First-principles data

r²SCAN predicts that BaY2O4 [Pnma] has a volume per atom of 16 Å³/atom.
r2SCAN+D4 predicts that Cu<sub>2</sub>SiSe<sub>3</sub> [Cc, monoclinic] has a volume per atom of 20 Å³/atom.
r²SCAN gives CaOsSi<sub>2</sub> [P2<sub>1</sub>/m, monoclinic] a volume per atom of 18 Å³/atom.
r2SCAN+rVV10 gives CuZnBeInSe<sub>4</sub> [I-4, tetragonal] a volume per atom of 22 Å³/atom.
r2SCAN+rVV10 predicts that Tm<sub>4</sub>Bi<sub>3</sub>Te [Cmmm, orthorhombic] has a volume per atom of 29 Å³/atom.
r2SCAN+U gives Ba(VO)<sub>2</sub>(PO<sub>4</sub>)<sub>2</sub> [P2<sub>1</sub>/c, monoclinic] a volume per atom of 13 Å³/atom. Measurements on it find a volume of 13.01 Å³/atom (diffraction).
r2SCAN0 gives Ba<sub>2</sub>LuTaO<sub>6</sub> [Fm-3m, cubic] a volume per atom of 15 Å³/atom.
r²SCAN predicts that Cd3ZnS4 [P-43m] has a volume per atom of 24 Å³/atom.
r²SCAN predicts that CuHgSe2 [I-42d] has a volume per atom of 24 Å³/atom.
r²SCAN gives Hf<sub>4</sub>ZrN<sub>6</sub> [Cmcm, orthorhombic] a volume per atom of 12 Å³/atom.
r2SCAN+rVV10 predicts that BiSn3Te4 [R-3m] has a volume per atom of 32 Å³/atom.
r²SCAN gives Mn<sub>3</sub>O<sub>5</sub>(OH) [Cm, monoclinic] a volume per atom of 9 Å³/atom.
HSE06 predicts that KVO3 [Pbcm] has a volume per atom of 16 Å³/atom. In experiments on it, the volume is 15.87 Å³/atom (diffraction).
HSE06 gives rutile-type ZrO<sub>2</sub> [P4<sub>2</sub>/mnm, tetragonal] a volume per atom of 13 Å³/atom. When ZrO2 (P21/c) is measured, the volume is 11.88 Å³/atom (diffraction).
r2SCAN+U predicts that Fe<sub>2</sub>WO<sub>6</sub> [Pbcn, orthorhombic] has a volume per atom of 11 Å³/atom. Experimentally, it has a volume of 10.59 Å³/atom (diffraction).
r²SCAN predicts that pyrite-type NiAs<sub>2</sub> has a volume per atom of 16 Å³/atom. In experiments on it, the volume is 16.01 Å³/atom (diffraction).
r²SCAN predicts that Li<sub>2</sub>PdH<sub>2</sub> [I4/mmm, tetragonal] has a volume per atom of 10 Å³/atom.
r²SCAN predicts that Ag<sub>4</sub>Hg [I4/m, tetragonal] has a volume per atom of 18 Å³/atom.
PBEsol predicts that Sc5Bi4Te [I4/m] has a volume per atom of 26 Å³/atom.
HSE06+D3 predicts that MoTe<sub>2</sub> [P6<sub>3</sub>/mmc, hexagonal] has a volume per atom of 23 Å³/atom. In experiments on it, the volume is 24.96 Å³/atom (diffraction).
r2SCAN+rVV10 gives Sc<sub>2</sub>BiAs [P6<sub>3</sub>/mmc, hexagonal] a volume per atom of 23 Å³/atom.
r2SCAN+rVV10 gives HfZr<sub>2</sub>Se<sub>6</sub> [P-3m1, trigonal] a volume per atom of 25 Å³/atom.
r²SCAN predicts that NiInCr<sub>4</sub>Se<sub>8</sub> [F-43m, cubic] has a volume per atom of 21 Å³/atom.
r2SCAN+rVV10 gives ordered Mg<sub>0.25</sub>Cd<sub>0.5</sub>Zn<sub>0.25</sub>Te [I-4, tetragonal] a volume per atom of 33 Å³/atom.
HSE06 predicts that NaInSnSe4 [I-4] has a volume per atom of 33 Å³/atom.
r²SCAN predicts that MgAg<sub>6</sub>In<sub>2</sub> [P4<sub>2</sub>/mnm, tetragonal] has a volume per atom of 18 Å³/atom.
r²SCAN gives Co<sub>7</sub>Al<sub>3</sub> [C2/m, monoclinic] a volume per atom of 11 Å³/atom.
HSE06+D3 predicts that PbS2 [P-3m1] has a volume per atom of 23 Å³/atom.
r²SCAN predicts that MnCo6As4 [P-6m2] has a volume per atom of 13 Å³/atom.
r²SCAN gives Mn<sub>2</sub>FeGe<sub>3</sub> [Cmmm, orthorhombic] a volume per atom of 15 Å³/atom.
r2SCAN+rVV10 gives ordered CdTe<sub>0.25</sub>S<sub>0.75</sub> [R3m, rhombohedral] a volume per atom of 27 Å³/atom.
r2SCAN+rVV10 gives V<sub>3</sub>Te<sub>2</sub> [I4/mmm, tetragonal] a volume per atom of 20 Å³/atom.